crystal	space group	case	experiment	method	result
Ir2Ga2Ge	Pbcn	no spin	-	r²SCAN	volume 15.5 Å³/atom
GaMgGeN3	P3m1, #156	-	-	r²SCAN	density 4.96 g/cm³; energy above competing phases 64 meV/atom; cohesive energy 4.44 eV/atom
NaSc6Hf2N9	R3m	-	-	r²SCAN	volume 11.8 Å³/atom
YBiW2O9	C2/c	-	-	r²SCAN	calculated band gap 4.44 eV
BeCu3Mg2(10-12) slab	P6_3/mmc, #194	-	-	GGA-PBEsol	work function 3.84 eV
Sn3Ca4Te7	R-3m, #166	-	-	r2SCAN+rVV10	magnetic moment 0.00 μB/atom
Ni7Cu5	P63	-	-	HSE06	calculated band gap 0.00 eV
sulvanite-type copper tantalum telluride(110) slab	-	-	-	r2SCAN+rVV10	surface energy 0.70 J/m2
Ta2Si (ditantalum silicide)	P4/nmm, #129	no spin	-	r²SCAN	volume 16.5 Å³/atom
Ni3Ti-type Pd3Zr	-	-	volume 15.74 Å³/atom (diffraction)	r²SCAN	volume 16.0 Å³/atom
In2Sr2S3(301) slab	I2_13, #199	-	-	r2SCAN+rVV10	surface energy 0.61 J/m2
Sn2PbI6(11-23) slab	P-31m, #162	-	-	r²SCAN	surface energy 0.09 J/m2
pyroxene-type GaBiO3	-	-	-	r²SCAN	magnetic moment 0.00 μB/atom
Os2ZrHo2Si3	Cmcm, #63	-	-	r²SCAN	formation energy -0.85 eV/atom
Al3LiNaSbTe4	Pm, #6	-	-	the study of doping limits (r2SCAN+rVV10, against HSE06's band edges)	n-type doping limit below the conduction-band bottom 0.55 eV; p-type doping limit above the valence-band top 0.27 eV; lower doping limit 0.27 eV
TcMo17S36	Amm2, #38	-	-	HSE06+D3	formation energy -0.94 eV/atom